First-principles data

| formula | symmetry | system | method | remark | result | measured |
|---|---|---|---|---|---|---|
| ScInS2 | R3m | - | LDA | - | computed lowest direct band-gap energy E_dir 1.418 eV | - |
| Ga2Al2N3As | Cm | using the Ga2Al2N3P cell parameters | r2SCAN | - | average nearest-neighbor distance ⟨d_NN⟩ 1.975 Å; average As-site bond length (4 nearest neighbors) 2.259 Å | - |
| SrAu2Ga2 | P4/nmm | - | MS-PBEl | - | computed energy band gap 0.00 eV | - |
| ZnIn2Se4 (zinc indium selenide) | R3m | biaxially strained by +3% in the (0001) plane | vdW-DF2 | - | volume 31.3 Å^3/atom | unstrained ZnIn2Se4 (I-4): volume = 26.60 Å³/atom (diffraction) |
| TaPCl | Cm | biaxially strained by +1% in the (001) plane | MS0 | - | N(E) within ~0.2 eV of E_F 0.265 states/eV per atom | - |
| Ca3NiN2O | P4/mmm | - | SevenNet-l3i5 (machine-learned potential) | not the ground state | wavenumber of the lowest-lying optical phonon at the Brillouin zone centre (negative if imaginary) 117.3 cm⁻¹ | - |
| K2Zr2O5 | C2/m | on the lattice of K2Ti2O5 | B3LYP | - | optical absorption threshold at 10 per micron 6.683 eV; spectral reflectance at 589 nm 8.262 %; refractive index at 589 nm 1.807; k at 589 nm 0.000; refractive index at 193 nm 2.262; k at 193 nm 0.069 | - |
| PbSi3CGe3 | P3m1 | - | HSE06 | - | N(E) within ~0.2 eV of E_F 0.029 states/eV per atom | - |
| InAl5P2Bi4 | Cm | - | PET-MAD-S 1.6 (machine-learned potential) | - | formation enthalpy -0.12 eV atom⁻¹ | - |
| Zr2Co2Ni | Immm | biaxially strained by -1.6% in the (001) plane | EAM (force field) | - | elastic strain energy 5.426 meV per atom; mean in-plane stress σ_∥ (positive = tensile) -3.724 GPa | - |
| TaMoIr2Co4 | Amm2 | - | AM05 | doubtful: it includes the strain energy of another functional's geometry | formation enthalpy -0.27 eV atom⁻¹ | - |
| CsNbI5Cl | P1 | using the RbNbI5Cl cell parameters | HSE06 | - | computed energy band gap 1.28 eV | - |